Simulation summary

CsNa3S2 (space group C2/m, #12) / PBE+D4 (remark: doubtful) / hole mass (harmonic mean over directions): 3.784 m_e
fluorite O2Zr, at 12 GPa / rigid-ion Morse (force field) (remark: without LO-TO splitting) / top optical phonon: 755 cm⁻¹ [measured: O2Zr (monoclinic, P21/c) at ambient pressure: highest zone-centre phonon = 753 cm⁻¹ (powder, Raman spectroscopy)]
Ba3O9Ti2Zr (space group P4/mmm, #123) / DFT-PBEsol / lattice constant a: 4.057 Å / lattice constant c: 12.07 Å / density: 6.207 g/cm³ / mean distance to the nearest neighbour: 2.156 Å
Cu2O4Zn (space group I4_1/amd, #141), (110) plane strained biaxially by -1% / DFT-PBE / strain normal to the (110) plane: 1.041 %
BrMn2P (space group Cm, #8), in the unit cell of Mn2PCl / DFT-PBE / net moment: 0.00 μB per atom
α-N4Si3, -1.5% [0001] uniaxial strain / GLLB-SC (remark: doubtful) / hole mass (harmonic mean over directions): 1.418 m_e
GeO6Si2 (space group C222, #21) / DFT (LDA) / density: 2.879 g/cm³ / mean distance to the nearest neighbour: 1.621 Å / lattice constant a: 5.111 Å / lattice constant b: 8.985 Å / lattice constant c: 5.646 Å / mean distance from the Ge site to its 4 nearest neighbours: 1.720 Å
O8Ti3V (space group P-4m2, #115), at 7.5 GPa / PET-OMat-S (machine-learned potential) / volume: 11.2 Å³ per atom
InN2Sc (space group R-3m, #166) / r2SCAN+rVV10 / lowest optical phonon at the zone centre (negative if imaginary): 146.3 cm⁻¹
Ba2O6RuSn (space group P4/mmm, #123) / DFT-PBEsol / density: 7.325 g/cm³ / mean distance to the nearest neighbour: 2.181 Å / lattice constant a: 4.025 Å / lattice constant c: 8.262 Å / mean distance from the Ru site to its 6 nearest neighbours: 2.018 Å
phi-AgIn2 (space group I4/mcm, #140), (001) plane strained biaxially by +0.8% / DFT-r2SCAN (remark: doubtful: the k-mesh, or the interpolation on it, may be too coarse) / lattice constant a: 6.912 Å / lattice constant c: 5.684 Å / shortest distance from Ag to its first shell of neighbours: 2.842 Å / longest distance from Ag to its first shell of neighbours: 2.977 Å / strain normal to the (001) plane: -1.022 % [measured: unstrained AgIn2 (γ, CuAl2 type (C16), I4/mcm): a = 6.87, c = 5.6 Å]
AsCl3I3Sb (space group P3, #143) / MACE-MPA-0+D3(BJ) (machine-learned potential) / elastic constant C44: 3.74 GPa / Poisson's ratio (Hill average): 0.228